formula, space group, functional, remark, highest phonon wavenumber at q = 0 (without LO–TO splitting) [cm⁻¹], expt.
Sr6Se5, C2/m, r2SCAN+rVV10, without LO-TO splitting, 163, -
Ba2ZnP2, Cmc21, r2SCAN+rVV10, without LO-TO splitting, 286, -
CdInBr3, Pnma, r2SCAN+rVV10, without LO-TO splitting, 171, -
In2(N2H6)F8·2H2O, P-1, r2SCAN+rVV10, without LO-TO splitting, 3265, -
In2SnMoO8, Cmmm, r²SCAN, has imaginary modes; without LO-TO splitting, 803, -
Lu5NiPb3, P63/mcm, r²SCAN, has imaginary modes; without LO-TO splitting, 168, -
Fr2Ag2ZrSe4, C222, r2SCAN+rVV10, without LO-TO splitting, 273, -
pyrochlore Tm2Mn2O7, -, r2SCAN+U, without LO-TO splitting, 727, "highest zone-centre phonon = 597 cm⁻¹ (powder, Raman)"
Sr4AlMoO8, Cmmm, r2SCAN+U, has imaginary modes; without LO-TO splitting, 835, -
Sr2Cu2CoO2Se2, I4/mmm, r²SCAN, without LO-TO splitting, 502, -
NaGe2N3, Cmc21, r²SCAN, without LO-TO splitting, 923, -
Ni4Ir, I4/m, r²SCAN, without LO-TO splitting, 254, -